Compound  Space group  Case  experiment  Functional  Remark  Result
Cd2 S1 Se3  P2_1, no. 4  (001) slab  -  r2SCAN+rVV10  -  surface energy 0.41 J/m2
Ge31 Si1  P3m1, no. 156  carriers: holes  -  HSE06 with spin-orbit coupling where it matters, averaged at 300 K, over all directions  -  mean hole mass in HSE06 0.39 mₑ
pilsenite (Bi4Te3)  R-3m  -  volume 34.22 Å³/atom (diffraction)  optB86b-vdW  -  volume 34.6 Å³/atom
Ge3 Mn10 Si3  P-62m, no. 189  -  -  DFT (r2SCAN)  -  volume 13.3 Å³/atom
C6 N1 Ti8  Fm-3m, no. 225  -  -  DFT (r2SCAN)  -  phonon-limited resistivity at 300 K 28.4 μΩ cm
Cu1 La1 Pt4  P-6m2, no. 187  -  -  DFT (r2SCAN)  -  density 15.02 g/cm³; energy above competing phases 14 meV/atom; cohesive energy 5.87 eV/atom; states at Fermi level 0.83 per eV per atom
Fe8 Ge1 Mn4 Si3  R-3m, no. 166  -  -  DFT (r2SCAN)  -  largest atomic moment 2.80 μB; magnetisation 0.00 T; size of the spin polarisation at Fermi level 0.00 %; lead of parallel spins over the best other order -89 meV per magnetic atom
Ca5Ga6O14  Cmc21  (110) surface  -  DFT (r2SCAN)  -  ionization energy 6.00 eV
Al1 As4 Ge1 In1 Mg1  I-4, no. 82  -  -  hybrid DFT (HSE06)  -  theoretical least direct gap 1.17 eV
Ge1 Ir2 Pd4  P4/mmm, no. 123  -  -  DFT (r2SCAN)  the magnetic order is undecided  net magnetic moment 0.00 μB/atom
Ba3 Ge2 Se4 Y2  R-3m, no. 166  -  -  r2SCAN+rVV10  -  net magnetic moment 0.00 μB/atom
Al4 Ge3 O12  C2/m, no. 12  -  -  hybrid DFT (HSE06)  -  theoretical least direct gap 4.84 eV; theoretical band gap with spin-orbit coupling 4.84 eV
Al2 Ga1 Zn1  P4/mmm, no. 123  (111) slab  -  r2SCAN+rVV10  -  surface energy 0.86 J/m2
Al1 F5 H1 K2 O1  P2, no. 3  -  -  the Bethe-Salpeter equation for an X-ray absorption spectrum (on r2SCAN's bands)  -  cross-section at the first peak of the O K edge by the Bethe-Salpeter equation 6.10 Mb
Br4 Ca1 Cl6 Cs4 Mg2  Cmce, no. 64  -  -  DFT (r2SCAN)  -  volume 34.0 Å³/atom
CuAu-ordered CuAlSe2  -  -  -  r2SCAN+rVV10  -  shear modulus 30 GPa; Young's modulus 80 GPa